Simulation summary

SiIn (space group P63mc)
functional: GGA-PBE
atomic volume: 27.4 Å³/atom

marcasite-type RuAs2
functional: PET-MAD-S 1.6 (machine-learned potential)
atomic volume: 16.9 Å³/atom
measured: volume = 16.61 Å³/atom (diffraction)

CuF2 (space group Pbca)
functional: LDA+U
atomic volume: 10.0 Å³/atom
measured: CuF2 (P21/c): volume = 11.57 Å³/atom (diffraction)

PdNi3Ge2Si2 (space group Pm), biaxially strained by -0.75% in the (010) plane
functional: MACE-MPA-0 (machine-learned potential)
atomic volume: 13.5 Å³/atom

Na6AsPS4Se4 (space group P1)
functional: GGA-PBEsol
atomic volume: 22.6 Å³/atom

Zr2Si (space group I4/mcm), biaxially strained by +4.5% in the (001) plane
functional: GGA-PBEsol
atomic volume: 20.1 Å³/atom
measured: unstrained Zr2Si (I4/mcm): volume = 19.29 Å³/atom (diffraction)

ordered In0.8Al0.2As (space group I-4m2), uniaxial strain ε = -1.6% along [100]
functional: GGA-PBEsol
atomic volume: 26.9 Å³/atom

ordered W0.75Mo0.25Se2 (space group P-6m2), biaxially strained by +1% in the (0001) plane
functional: GFN1-xTB (tight binding)
atomic volume: 19.4 Å³/atom